Simulation summary

crystal & space group & case & theory & remark & result & measured \\
\hline
scandium zirconium tantalum nitride Sc2ZrTaN5 & No. 8 & - & DFT (r2SCAN) & - & net magnetic moment μ 0.0 μ_B/atom & - \\
LaO6STe & No. 113 & - & r²SCAN+rVV10 & the magnetic order is undecided & net magnetic moment μ 0.1 μ_B/atom & - \\
Mg2HfV2O6 & Pnma & double counting: following, bands: pbesol, kelvin: 600 & PBEsol+DMFT at 600 K, paramagnetic & - & DMFT band gap in the paramagnetic phase 2.3 eV; DMFT long-time local moment along one axis in the paramagnetic state, maximum over sites 2.87 μ_B; largest instantaneous local magnetic moment along one axis from DMFT 2.96 μ_B & - \\
N2O5Zr & No. 2 & - & r²SCAN+rVV10 & - & density ρ 2.78 g/cc; energy relative to competing phases 66 meV per atom; atomization energy per atom 5.22 eV per atom & - \\
silver scandium oxide Ag3ScO3 & No. 194 & - & DFT (r2SCAN) & - & density ρ 7.05 g/cc; energy relative to competing phases 215 meV per atom; atomization energy per atom 4.30 eV per atom; total DOS at the Fermi energy 0.04 per eV per atom & - \\
Ni2NbSn intermetallic & No. 225 & (110)-oriented surface, nonmagnetic calculation & DFT (r2SCAN) & - & workfunction 4.6 eV & - \\
copper gold cadmium oxide CuAuCdO & No. 7 & - & DFT (r2SCAN) & - & density ρ 11.61 g/cc; energy relative to competing phases 27 meV per atom; atomization energy per atom 3.44 eV per atom; total DOS at the Fermi energy 0.17 per eV per atom & - \\
MnO(OH) (manganese(III) oxide hydroxide) & No. 9 & - & a test of r²SCAN+U's magnetic order (no splitting calculated) & - & HSE06 mean altermagnetic band splitting 0.000 eV & - \\
F7MgNaSi & No. 74 & - & DFT (r2SCAN) & - & shear modulus 35 GPa; tensile modulus 88 GPa & - \\
lithium chromium nitride LiCr2N3 & No. 44 & - & DFT-PBEsol & - & E_form -0.6 eV per atom & - \\
As4Be3Mn2N4Ni8Si3Th4 & No. 139 & - & DFT (r2SCAN) & - & net magnetic moment μ 0.0 μ_B/atom & - \\
Ba2WPN5 & P4/nmm & - & DFT (r2SCAN) & - & E_form -0.7 eV per atom & - \\
GeMnN3Zr & No. 186 & - & DFT (r2SCAN) & - & net magnetic moment μ 0.0 μ_B/atom & - \\
Ca2PbSnTeSe3 & Cm & - & r²SCAN+rVV10 & - & density ρ 5.54 g/cc; energy relative to competing phases 111 meV per atom; atomization energy per atom 4.00 eV per atom & - \\
mercury tungsten oxide Hg2W9O27 & No. 8 & - & hybrid DFT (HSE06) & - & volume per atom 14 Å³/atom & - \\
BNO4(102) surface & No. 4 & - & r²SCAN+rVV10 & - & specific surface energy 0.1 J/m² & - \\
BaTiS3 (barium titanium trisulfide) & No. 62 & (021)-oriented surface & DFT (r2SCAN) & perhaps lowered by a distortion & specific surface energy 0.4 J/m² & - \\
SbAs (antimony arsenide) & No. 166 & - & r²SCAN+D4 & - & shear modulus 18 GPa; tensile modulus 44 GPa & - \\
Ag2O8P2V & No. 14 & - & r²SCAN+U & - & bulk elastic modulus 73 GPa & - \\
cerium thulium oxide CeTm2O4 & No. 139 & - & r²SCAN+U & - & E_form -3.6 eV per atom & - \\
AlSi3C3N & P3m1 & (10-16) surface & DFT (r2SCAN) & may be polar & specific surface energy 3.3 J/m² & - \\
VCo3 & Pm-3m & - & DFT (r2SCAN) & - & E_form 0.0 eV per atom & - \\
ordered Zr0.25Ti0.75Mn2(10-13) surface & No. 156 & nonmagnetic calculation & DFT-PBEsol & - & specific surface energy 3.1 J/m² & - \\
Sr3SiO5 (strontium oxyorthosilicate) & No. 130 & - & DFT (r2SCAN) & - & volume per atom 14 Å³/atom & volume = 14.32 Å³/atom (diffraction) \\
antiperovskite CCo3Mg & No. 221 & element: C & r²SCAN, with a core hole & - & average C 1s binding energy (core-hole method) 283.27 eV; ΔE_B of C 1s (max − min over sites) 0.00 eV & - \\
O6SiSnZr & No. 12 & - & DFT (r2SCAN) & - & density ρ 5.47 g/cc; energy relative to competing phases 41 meV per atom; atomization energy per atom 6.27 eV per atom & - \\
STe2Y2 & No. 60 & - & r²SCAN+rVV10 & - & net magnetic moment μ 0.0 μ_B/atom & - \\
barium silver chloride BaAgCl4 & No. 36 & - & r²SCAN+rVV10 & - & volume per atom 26 Å³/atom & - \\
nickel titanium niobium nitride NiTi2NbN5 & No. 2 & - & DFT (r2SCAN) & - & E_form -1.1 eV per atom & - \\
cubic Laves phase LaPt2 & - & - & DFT (r2SCAN) & - & bulk elastic modulus 156 GPa & - \\
vanadium gold antimonide VAuSb & No. 129 & - & r²SCAN+rVV10 & - & largest site-resolved magnetic moment 2.02 μ_B; magnetization 0.00 T; unsigned degree of spin polarisation at E_F 0.00 %; energetic preference for ferromagnetism over the lowest-lying alternative ordering -186.7 meV per magnetic atom & - \\
Cu2CoSe3 & P63/mmc & - & HSE06+D3 & - & net magnetic moment μ 0.0 μ_B/atom & - \\